Task: estimate the r2SCAN result for Y4Ti4Si3Ge (No. 107).
Answer: lowest zone-centre optic mode frequency (negative when imaginary) 114.2 1/cm

Q: What does HSE06 give for scheelite-type LuVO4 (at a pressure of 10 GPa)?
A: The cell volume per atom is 10.8 Å³/atom.
In experiments on LuVO4 (I41/amd) at ambient pressure, the volume is 12.80 Å³/atom (298 K, diffraction).

Task: estimate the PBEsol result for Mg2CoZn2Ag (No. 12).
Answer: calculated energy gap 0.00 eV

Q: What does PET-MAD-S 1.6 (machine-learned potential) give for Cu4In3GaO8 (No. 164)?
A: The isotropic shear modulus μ (Hill approximation) is 39.81 GPa, the Young's modulus (Voigt–Reuss–Hill average) is 109.4 GPa, the C11 is 184.6 GPa, the C12 is 90.42 GPa, the C13 is 112.7 GPa and the C33 is 376.9 GPa.